DFT results

formula	space group	case	theory	remark	result	measured
trigonal CaNaSbCl$_6$	P312, no. 149	-	MS2	-	average electron effective mass 1.29 m_0	-
monoclinic Pb$_3$SSe$_2$	C2/m, no. 12	Immm order	HSE12s	-	calculated bandgap energy 0.74 eV	-
FeNi2	P-3m1	-	PBEsol	-	ΔE$_f$ -0.01 eV per atom	-
triclinic C$_7$H$_{11}$NO$_5$	P-1, no. 2	+2% uniaxial strain along [010]	rVV10	doubtful	average electron effective mass 7.35 m_0	-
ordered Mg0.25Zn0.75Se0.125S0.125Te0.75	Cm	-	SevenNet-l3i5 (machine-learned potential)	-	ΔE$_f$ -0.67 eV per atom	-
tetragonal Zr$_2$Mn$_2$CSi$_2$	I4/mmm, no. 139	-	PBEsol+DMFT	-	maximum dynamically screened moment of a d shell in the paramagnetic state 0.821 Bohr magnetons; highest instantaneous on-site magnetic moment of the d electrons 2.026 Bohr magnetons; mass enhancement factor 2.014	-
tetragonal NdSCl	P4/nmm, no. 129	-	PBEsol	-	calculated bandgap energy 0.27 eV	-
monoclinic Si$_2$H$_7$NS	Cc, no. 9	+1.5% biaxial strain in the (001) plane	SCAN	-	average electron effective mass 0.62 m_0	-
tetragonal LiCoBa$_2$N	P4/mmm, no. 123	-	HSE06	-	density of electronic states g(E) within roughly 0.2 eV on either side of the Fermi level 0.454 states/eV per atom; polycrystalline shear modulus in the Voigt-Reuss-Hill approximation 27.06 GPa; aggregate Young's modulus Y (VRH) 68.45 GPa; C11 85.97 GPa; C12 12.85 GPa; C13 14.10 GPa	-
trigonal GeSb$_4$S$_7$	P-3m1, no. 164	-	EV93	-	m$_h$* (harmonic average over directions) 0.529 m_0	-
monoclinic NiAl	C2/m, no. 12	-3% biaxial strain in the (001) plane	r2SCAN	-	volume 12.1 Å^3/atom	unstrained NiAl (Pm-3m): volume = 11.96 Å³/atom (diffraction)
trigonal Ti$_2$Hf$_3$Se$_7$Te$_3$	P3m1, no. 156	on the lattice of Hf3Zr2Se7Te3	SCAN+rVV10	-	density of electronic states g(E) within roughly 0.4 eV on either side of the Fermi level 0.323 states/eV per atom	-
tetragonal ZnAgSbO$_4$	I-4, no. 82	-	PBEsol	doubtful: the gap is so narrow that the bands may be crossed or inverted	calculated minimum vertical band gap 0.427 eV	-
trigonal SnZrS$_2$Se$_2$	P3m1, no. 156	+1.2% biaxial strain in the (0001) plane	rev-vdW-DF2	-	calculated minimum vertical band gap 1.176 eV	-
hexagonal AlNi$_3$U$_2$	P6$_3$/mmc, no. 194	+2.4% uniaxial strain along [11-20]	PBEsol+SOC	doubtful	density of electronic states g(E) within roughly 0.4 eV on either side of the Fermi level 1.875 states/eV per atom; largest local spin magnetic moment μ$_{spin}$ 0.678 Bohr magnetons; magnitude of the largest atomic orbital magnetic moment 0.512 Bohr magnetons	-
Mg2Sc2Pt3	R-3m	-	LAK	doubtful: it includes the strain energy of another functional's geometry	ΔE$_f$ -1.07 eV per atom	-